Simulation summary

MACE-MPA-0 (machine-learned potential) run on MgHg₃S₂Te₂ (R3m, #160) (remark: without LO-TO splitting) finished: highest zone-center phonon frequency = 258 cm⁻¹
PBEsol run on Sn₅Si₂C (P3m1, #156) (remark: without LO-TO splitting) finished: highest zone-center phonon frequency = 681 cm⁻¹
LDA run on Y₂InN (P6₃/mmc, #194) finished: calculated band gap = 0.00 eV
r2SCAN+rVV10 run on SrScNiAs₂ (I-4m2, #119) finished: volume = 21.3 Å³ per atom
HSE06 run on YAgF4 (P4/mmm) finished: density = 5.211 g/cm³, mean distance to the nearest neighbour = 2.334 Å, lattice constant a = 3.827 Å, lattice constant c = 5.933 Å, mean distance from the Y site to its 8 nearest neighbours = 2.287 Å
HSE06 run on Fe₆GaGe (P4/mmm, #123) (remark: doubtful: it relaxed to a cell whose proportions differ from the given one's by over 8%) finished: volume = 13.1 Å³ per atom
PET-MAD-S 1.6+D3(BJ) (machine-learned potential) run on PbHg₃Te₄ (P-43m, #215) finished: lowest optical phonon at the zone centre (negative if imaginary) = 17.59 cm⁻¹
r2SCAN+D3(BJ) run on InGaAlVAs₄ (Pm, #6), +1.6% uniaxial strain along [100] finished: net magnetic moment = 0.25 μB per atom
rev-vdW-DF2 run on SnPbInI7 (Cm) finished: volume = 40.0 Å³ per atom
r2SCAN+D3(BJ) run on AlAsSiSe (P3m1, #156) finished: formation energy = -0.46 eV per atom
LDA run on Ge₄Si (C2/m, #12) finished: calculated band gap = 0.43 eV [measured: Ge0.8Si0.2 (alloy, Fd-3m): band gap = 0.86 eV (single crystal)]
LDA run on BaCu₂AsP (I4mm, #107), on the lattice of BaRh2AsP finished: density of states within about 0.2 eV of the Fermi level = 0.489 states/eV per atom
r2SCAN+D3(BJ) run on CdHg₅Se₂Te₄ (Cm, #8) finished: volume = 32.8 Å³ per atom
r2SCAN run on Al₆N₅P (P31m, #157), +2.4% biaxial strain in the (0001) plane (remark: without LO-TO splitting) finished: highest zone-center phonon frequency = 696 cm⁻¹
r2SCAN run on HgZn₄STe₄ (R3m, #160), +0.5% uniaxial strain along [1-100] finished: energy relative to the unstrained cell = 0.124 meV/atom, uniaxial stress, positive in tension = 0.282 GPa
r2SCAN run on GaAl₄P₅ (I-4, #82), -0.5% biaxial strain in the (110) plane finished: volume = 20.4 Å³ per atom
MACE-MPA-0 (machine-learned potential) run on RuCoNiAl₃ (P4mm, #99), +2% biaxial strain in the (110) plane finished: volume = 12.8 Å³ per atom
r2SCAN run on BaSrTe₂ (P4/mmm, #123), at 2 GPa finished: lattice constant a = 4.792 Å, lattice constant c = 6.776 Å, density = 5.123 g/cm³, mean distance to the nearest neighbour = 3.388 Å, shortest distance from Sr to its first shell of neighbours = 3.388 Å, longest distance from Sr to its first shell of neighbours = 3.389 Å
PBEsol run on Cd₄ZnS₄Se (R3m, #160), +2.4% biaxial strain in the (0001) plane (remark: doubtful) finished: static dielectric constant = 10.6
PBEsol run on Al₄PAs₂Sb (R3m, #160) finished: elastic constant C13 = 36.76 GPa, elastic constant C33 = 136.5 GPa, elastic constant C44 = 32.34 GPa, Poisson's ratio (Hill average) = 0.271, Vickers hardness (empirical estimate) = 5.632 GPa, longitudinal speed of sound in a polycrystal = 5.743 km/s
MACE-MPA-0 (machine-learned potential) run on Mg₂ScPd (F-43m, #216) finished: bulk modulus = 63 GPa
PBEsol run on Li₂InGaS₄ (I-4, #82), at 8 GPa finished: lowest optical phonon at the zone centre (negative if imaginary) = 73.27 cm⁻¹, mean electronic relative permittivity = 5.365, long-wavelength refractive index (mean over directions) = 2.316, birefringence (extraordinary less ordinary index) = 0.042
HSE06 run on Ta₅Cr (C2/m, #12) finished: formation energy = 0.17 eV per atom
LDA run on antiperovskite Sc₃InN (Pm-3m, #221), -1% uniaxial strain along [111] finished: volume = 16.6 Å³ per atom [measured: unstrained Sc3InN (Pm-3m): volume = 17.60 Å³/atom (diffraction)]